| Crystal | Symmetry | System | measured | Method | Remark | Result |
|---|---|---|---|---|---|---|
| MgCr2O4 | Fd-3m | - | ordered moment = 2.63 μB (for Cr, 4.2 K) | optB86b-vdW | - | site-resolved spin magnetic moment of Cr 2.34 μ_B |
| forsterite (Mg2SiO4) | Pnma | - | formation enthalpy = -2174 kJ/mol (298 K) | DFT-LDA | - | E_form -3.2 eV per atom |
| perovskite potassium trifluorocobaltate(II) | - | - | volume = 13.49 Å³/atom (diffraction) | rVV10 | - | atomic volume 14 Å^3/atom |
| KCN | Pmmn | - | KCN (Fm-3m): formation enthalpy = -0.39 eV/atom (298 K) | MS2 | - | E_form -0.3 eV per atom |
| cubic perovskite europium titanium oxide | - | - | Young's modulus = 280 GPa (from the resonant ultrasound elastic moduli of Li et al.), C11 = 307.2 GPa (cubic perovskite, single crystal, 288 K, resonant ultrasound spectroscopy), C12 = 107.1 GPa (at 288 K, by resonant ultrasound spectroscopy, on a single crystal) | LAK | - | modulus of elasticity in shear (isotropic) 112 GPa; Young's modulus (isotropic average) 281 GPa; Poisson coefficient ν in the isotropic approximation 0.257; C11 350 GPa; C12 114 GPa; C13 114 GPa |
| Cs2Cd3Te4 | Ibam | - | volume = 37.08 Å³/atom (diffraction) | rVV10 | - | atomic volume 39 Å^3/atom |
| spinel FeCr2S4 | Fd-3m | - | saturation moment per atom = 0.214 μB (spinel) | rev-vdW-DF2 | - | net magnetic moment μ 0.3 μB per atom |
| orthorhombic BaHo2CuO5 (barium holmium copper oxide) | Pnma | - | - | r2SCAN+rVV10 | 4f levels left out | calculated direct gap Eg^dir 1.59 eV |
| rhombohedral cadmium dichloride | R-3m | - | - | r2SCAN meta-GGA | the highest of several in any direction | zone-center LO phonon frequency 234 cm⁻¹ |
| NbAu2 | P6/mmm | - | - | r2SCAN, corrected for spin-orbit coupling | - | E_form -0.2 eV per atom |
| wurtzite cadmium(II) selenide | P6_3mc | - | C33 = 83.6 GPa (hexagonal), C44 = 13.2 GPa, C66 = 14.3 GPa | vdW-DF-cx | - | C33 79.2 GPa; C44 11.3 GPa; C66 12.3 GPa |
| alpha-trizinc diphosphide | - | - | volume = 18.59 Å³/atom (diffraction) | OFR2 | - | atomic volume 18 Å^3/atom |
| monoclinic Ga4SnS7 (gallium tin sulfide) | Pc | - | - | r2SCAN meta-GGA | - | cohesive energy per atom 3.72 eV per atom |
| monoclinic KInS2 (potassium indium sulfide) | C2/c | - | - | revPBE | - | cell length a 11.372 Å; b-axis length 11.371 Å; c lattice constant 15.569 Å; crystallographic angle β 100.62 deg |
| paraelectric antimony sulphoiodide | - | geometry optimized at the r²SCAN+rVV10 level | smallest direct gap = 1.88 eV (paraelectric, along c, 298 K, E parallel to c, absorption edge) | G₀W₀@r2SCAN | - | calculated direct gap Eg^dir 2.60 eV |
| cubic intermetallic ScAu | Pm-3m | - | volume = 19.14 Å³/atom (diffraction) | vdW-DF3-opt2 | - | atomic volume 19 Å^3/atom |
| K3GdF6 | P21/c | - | - | AM05 | without LO-TO splitting | top zone-centre optical mode 445 cm⁻¹ |
| sinoite (disilicon dinitride oxide) | - | - | shear modulus = 92 GPa (ceramic, hot-pressed), Young's modulus = 220 GPa (ceramic, hot-pressed), Poisson's ratio = 0.2 (ceramic, extrapolated to zero porosity, MgO additive, ultrasonic phase comparison) | HSE06+D3 | - | modulus of elasticity in shear (isotropic) 101 GPa; Young's modulus (isotropic average) 237 GPa; Poisson coefficient ν in the isotropic approximation 0.177; C11 307 GPa; C12 62.9 GPa; C13 42.2 GPa |
| cubic trihafnium tetranitride | I-43d | - | volume = 10.75 Å³/atom (diffraction) | B3LYP | - | atomic volume 11 Å^3/atom |
| monoclinic zirconium triselenide | P2_1/m | geometry optimized at the r²SCAN+rVV10 level | - | r2SCAN+rVV10 with independent particles and G0W0's gap | at long wavelengths | real part of the refractive index 3.04; refractive index anisotropy (Δn) 0.575 |
| orthorhombic mercury dichloride | Pnma | - | formation enthalpy = -53.4 kcal/mol (291 K) | r2SCAN meta-GGA | - | E_form -0.8 eV per atom |
| CsCl-type thallous iodide | Pm-3m | - | TlI (Cmcm): formation enthalpy = -29.56 kcal/mol, or -0.6409 eV/atom (298 K) | r2SCAN meta-GGA | - | E_form -0.7 eV per atom |
| montebrasite (LiAlPO5H) | - | - | refractive index = 1.629 (at 589 nm, middle principal value) | HSEsol | of the electrons alone, at long wavelengths | real part of the refractive index 1.62; refractive index anisotropy (Δn) 0.0300 |
| orthorhombic CdEuGeSe4 | Ama2 | - | - | r2SCAN+rVV10 | - | E_form -1.0 eV per atom |